Simulation summary

formula & space group & case & functional & remark & result & expt. \\
\hline
MnBaF$_{6}$ & R-3m & - & DFT-PBEsol & - & a 7.318 Å; lattice parameter c 7.002 Å; ρ$_{calc}$ 4.698 g cm⁻³; average nearest-neighbor distance ⟨d$_{NN}$⟩ 1.933 Å; average distance from Ba to its 12 nearest neighbors 2.796 Å & a = 7.35, c = 7.09 Å (BaGeF6 type, X-ray powder diffraction), density 4.58 g/cm³ (BaGeF6 type, X-ray density) \\
AuBa$_{2}$N$_{2}$(010) surface & C2/c & 6.4 Å slab & DFT-r2SCAN & - & average nearest-neighbor distance ⟨d$_{NN}$⟩ 2.213 Å; slab thickness d between the centres of the outermost atoms 4.965 Å; smallest interatomic separation 1.231 Å & - \\
MoTa$_{2}$ & P4/nmm & - & DFT-r2SCAN & - & heat of formation -0.08 eV/atom & - \\
ScGeTe & - & (100)-oriented film, slab thickness of about 10 Å, surface indexed in the ordered cell & DFT-PBEsol & doubtful & mean density of states in a window of roughly ±0.2 eV centred on E$_{F}$ 0.510 states/eV per atom & - \\
W2ReS3Se3 & Cm & sheet, 2 layers & MS-B86bl & doubtful & vacuum work function 3.53 eV & - \\
AmI$_{2}$ (americium(II) iodide) & P2$_{1}$/c & - & DFT-PBEsol & - & a 7.238 Å; cell length b 8.059 Å; lattice parameter c 7.684 Å & a = 7.677, b = 8.311, c = 7.925 Å (diffraction, on the paper's own axes) \\
NaNiO$_{2}$ (sodium nickel oxide) & Pmmn & (010) surface, 11.3 Å slab & DFT-r2SCAN & - & E$_{surf}$ 0.24 J/m^2 & - \\
MnTi$_{2}$Te$_{6}$ & P-3m1 & neutral v$_{Te}$ (site 1 of 3), 36-atom simulation cell & DFT-r2SCAN & - & mean density of states in a window of roughly ±0.4 eV centred on E$_{F}$ 0.389 states/eV per atom; spin polarization near the Fermi level 25.39 %; total spin magnetic moment of the cell 14.26 μ_B; maximum local spin moment 3.955 μ_B & - \\
SnRh$_{6}$Mg$_{5}$(010) surface & Cmmm & 13.1 Å slab & MACE-MPA-0 (machine-learned potential) & - & E$_{surf}$ 1.49 J/m^2 & - \\
Ga$_{5}$Mn$_{2}$(100) surface & P4/mbm & 8.7 Å slab & DFT-r2SCAN & - & net magnetic moment μ 0.83 μB/atom & - \\
CuFeSb & P4/nmm & (100) surface, 9.6 Å film & PET-OMat-S (machine-learned potential) & - & E$_{surf}$ 1.01 J/m^2 & - \\
double perovskite BYNO(110) surface & - & 5.9 Å slab & AM05 & - & electron affinity 1.95 eV & - \\
Cu$_{3}$Pd(100) surface & I4/mmm & 9.2 Å slab & BLYP & doubtful: it includes the strain energy of another functional's geometry & E$_{surf}$ 1.13 J/m^2 & - \\
GaFeV$_{2}$ & Ama2 & neutral Fe$_{V}$ (site 1 of 2), 32-atom cell, μ$_{i}$ = μ$_{i}$(pure element) & DFT-r2SCAN & - & formation energy E$_{f}$ 0.95 eV & - \\
Bi$_{2}$CoTi$_{4}$(101) surface & I4/mcm & 4.4 Å slab & DFT-r2SCAN & - & vacuum work function 4.16 eV & - \\
molybdenum trioxide-II & P2$_{1}$/m & Pt$_{Mo}$, 25% Pt substitution & rVV10 & doubtful: the moment doesn't fit the electron count, so bands are partly filled on this k-mesh & calculated energy gap between occupied and unoccupied states 0.000 eV & - \\
ZnSr$_{2}$NP & P2$_{1}$/m & - & mBEEF & - & calculated bandgap energy 1.39 eV & - \\
Pd12CuIn3 & P4/mmm & Cd substituting for In (site 1 of 2), 1 in 6 & r²SCAN+D3(BJ)-ATM+SOC & - & mean density of states in a window of roughly ±0.4 eV centred on E$_{F}$ 0.766 states/eV per atom & - \\
PdSiS$_{2}$Se & C2/m & Bi$_{Se}$, 1 of 6 replaced & DFT-r2SCAN & - & calculated largest eigenvalue gap in the neighborhood of the Fermi level 0.372 eV; calculated energy gap between occupied and unoccupied states 0.322 eV & - \\
CsZnAs & C2/m & (010) surface, 6.3 Å film & TM & doubtful: it includes the strain energy of another functional's geometry & E$_{surf}$ 0.49 J/m^2 & - \\
rocksalt indium arsenide & Fm-3m & neutral v$_{In}$, 32-atom simulation cell & DFT-HSE06 & - & mean density of states in a window of roughly ±0.4 eV centred on E$_{F}$ 0.487 states/eV per atom & - \\
ordered CdS$_{0.25}$Se$_{0.5}$Te$_{0.25}$(100) surface & I-42m & 6.1 Å slab & HISS & - & ionisation energy 6.83 eV & - \\
Zn$_{3}$BeSeTe$_{3}$ & Cm & - & PET-OMAD-S (machine-learned potential) & - & heat of formation -0.43 eV/atom & - \\
ScY$_{3}$Ca$_{4}$Te$_{8}$ & R-3m & - & DFT-HSE06 & - & mean density of states in a window of roughly ±0.4 eV centred on E$_{F}$ 0.410 states/eV per atom & - \\
Bi$_{4}$Y$_{5}$Sb & Immm & - & MACE-MPA-0 (machine-learned potential) & - & VRH shear modulus G 31.05 GPa; Young's modulus (Voigt–Reuss–Hill average) 77.86 GPa; Γ-point frequency of the computational cell's topmost phonon branch 147.8 1/cm; ν$_{VRH}$ 0.254; speed of sound (longitudinal, polycrystalline) 3.574 km/s; S-wave velocity of the polycrystalline material 2.053 km/s & - \\
γ-tellurium dioxide & - & Ti$_{Te}$, 1 of 8 replaced & ωB97X & - & calculated largest eigenvalue gap in the neighborhood of the Fermi level 9.066 eV; calculated energy gap between occupied and unoccupied states 9.066 eV & undoped TeO2 (P41212): band gap 3.58 eV (powder, 295 K, diffuse reflectance) \\
CaCuSb & P63/mmc & - & DFT-r2SCAN & - & heat of formation -0.79 eV/atom & - \\
MoOCl$_{3}$ (molybdenum oxytrichloride) & P2$_{1}$/c & neutral v$_{O}$, 40-atom simulation cell & DFT-r2SCAN & - & total spin magnetic moment of the cell 10 μ_B; maximum local spin moment 2.071 μ_B & - \\
Pd$_{4}$ScAs$_{2}$(001) surface & P4$_{2}$/mnm & 10.0 Å slab & PET-OMAD-S (machine-learned potential) & - & E$_{surf}$ 1.26 J/m^2 & - \\
Nb$_{10}$Ge$_{7}$(11-20) surface & P-31m & 7.8 Å slab & DFT-r2SCAN & - & mean density of states in a window of roughly ±0.2 eV centred on E$_{F}$ 0.550 states/eV per atom & - \\
Sc4C3 & I-43d & Bi substituting for Sc, 1 in 16 & DFT-PBEsol & - & calculated largest eigenvalue gap in the neighborhood of the Fermi level 0.477 eV; calculated energy gap between occupied and unoccupied states 0.477 eV & - \\
IrTaHf$_{2}$ & P4/mmm & - & r²SCAN+rVV10 & - & heat of formation -0.49 eV/atom & - \\